* Mg3RhCu2 (P4/mmm), (110)-oriented surface, 6.6 Å thin film: PBEsol (remark: doubtful) D(E) averaged from about 0.2 eV below to about 0.2 eV above EF 0.336 states/eV per atom
* NbW4CN4 (P3m1): r2SCAN unit-cell parameter a 2.891 angstrom, cell parameter along the c axis 14.35 angstrom
* FrGaP (Immm), (100) surface, 5.8 Å film: PET-MAD-S 1.6 (machine-learned potential) surface energy per unit area 0.64 J m-2
* cubic diamond (C): r2SCAN mean atomic volume 5.7 Å3/atom [measured: volume 5.67 Å³/atom (diffraction)]
* Y2SnC (R-3m), neutral C-site vacancy (V_{C}), relative to the pure elements, supercell of 28 atoms: r2SCAN+SOC (remark: doubtful: it includes the strain energy of another functional's geometry) formation enthalpy 1.49 eV
* Y2GaTe (Cmcm), (001) surface, 10.3 Å film: HISS D(E) averaged from about 0.2 eV below to about 0.2 eV above EF 0.543 states/eV per atom
* Ta6W5Mo (Immm), (010)-oriented surface, 6.8 Å thin film: r2SCAN D(E) averaged from about 0.2 eV below to about 0.2 eV above EF 0.882 states/eV per atom
* hexagonal WSi2 (P6222), Bi substituting for Si, 1 in 18: HSE06 (remark: doubtful: it includes the strain energy of another functional's geometry) substitution energy E_sub 5.36 eV